In the lab, Nb2O5 (orthorhombic, Pbam) at ambient pressure shows a band gap of 3.5 eV. We ran HSE06+D3 on triclinic Nb2O5 [P-1] (under an applied pressure of 12 GPa) and found that its computed smallest direct gap is 3.744 eV and its hole mass (harmonic mean over directions) is 1.025 m_e. When trigonal Cd3MgS6Zn2 [P3m1] (-3% (11-20) biaxial strain, out-of-plane dimension fixed) is calculated with hybrid DFT (HSE06), the mean electron effective mass is 0.22 electron masses. We ran GFN1-xTB (tight binding) on monoclinic AsGa3In2P4 [Cm] (+2% uniaxial deformation along [100]) and found that its energy relative to the unstrained cell is 3.014 meV/atom and its uniaxial stress, positive in tension is 2.032 GPa. We ran HSE06+D3 on triclinic C10H12N2O8S2 [P-1] ((001) plane strained biaxially by -2%) and found that its longest distance from H to its first shell of neighbours is 1.081 Å. When orthorhombic CH2ClI [Pna2_1] is calculated with DFT (r2SCAN), the computed band gap is 3.77 eV. We ran hybrid DFT (HSE06) on tetragonal HfNbSbZr [I4/mmm] and found that its computed band gap is 0.00 eV. We ran DFT (r2SCAN) on tetragonal ClCoO3Sr2 [P4/nmm] (FM ordering) (remark: doubtful: the run may have ended in a false, metastable or unconverged electronic or spin state) and found that its formation energy is -2.39 eV per atom. When orthorhombic AlCd3In2 [Cmmm] is calculated with DFT (r2SCAN), the computed band gap is 0.00 eV. We ran PET-OMat-S (machine-learned potential) on rhombohedral NiTiV3Zr [R3m] and found that its lowest optical phonon at the zone centre (negative if imaginary) is 132.6 cm⁻¹. In experiments on unstrained CF4 (C2/c), the volume is 13.32 Å³/atom (diffraction). When α-CF4 [C2/c] ((001) plane strained biaxially by +1.5%) is calculated with MACE-MPA-0+D3(BJ) (machine-learned potential), the volume is 15.3 Å³ per atom. When cubic AgHfZn2 [Fm-3m] is calculated with N12, the volume is 16.3 Å³ per atom. When trigonal C3MoSiZr [P3m1] is calculated with DFT (r2SCAN), the computed band gap is 0.00 eV. We ran r2SCAN+rVV10 on trigonal AlBNSb [P3m1] (under an applied pressure of 4 GPa) and found that its volume is 14.2 Å³ per atom. In experiments on MgGa (I41/a), the volume is 19.16 Å³/atom (diffraction). When MgGa [C2/m] is calculated with DFT (r2SCAN), the volume is 18.9 Å³ per atom. When rhombohedral As2LiO6Os [R3] is calculated with SevenNet-0 (machine-learned potential), the lowest optical phonon at the zone centre (negative if imaginary) is 67.99 cm⁻¹. We ran HSE12s on NiAs-type NbS [P63/mmc] (at 2.5 GPa) and found that its computed band gap is 0.00 eV. We ran r2SCAN+rVV10 on monoclinic ReSSe3Sn [Pm] and found that its volume is 22.9 Å³ per atom. When Ba4NiAgO8 [Cmmm] (+2% uniaxial strain along [100]) is calculated with DFT (PBEsol), the density of states within about 0.4 eV of the Fermi level is 0.762 states/eV per atom, the spin polarisation near the Fermi level is -19.75 %, the largest spin moment on one atom is 0.292 μB, the energy relative to the unstrained cell is 2.266 meV/atom and the uniaxial stress, positive in tension is 2.578 GPa. We ran HSEsol on K3CeSb2S8 [P21/c] and found that its largest spin moment on one atom is 0.979 μB. We ran hybrid DFT (HSE06) on rhombohedral Al4Sb4TeZn [R3m] and found that its computed band gap is 1.81 eV. When monoclinic Ag2C2N2SSe [Pm] is calculated with DFT (r2SCAN), the hole mass (harmonic mean over directions) is 0.629 m_e. We ran hybrid DFT (HSE06) on InAl2GaSb3As [Pm] and found that its volume is 28.9 Å³ per atom. In the lab, Cl3Pu (P63/m) shows a formation enthalpy of -226.8 kcal/mol (298 K). We ran DFT (PBEsol) on hexagonal Cl3Pu [P6_3/m] and found that its formation energy is -2.03 eV per atom. When triclinic AsCdGe2P3Zn [P1] is calculated with DFT (PBEsol), the formation energy is -0.12 eV per atom.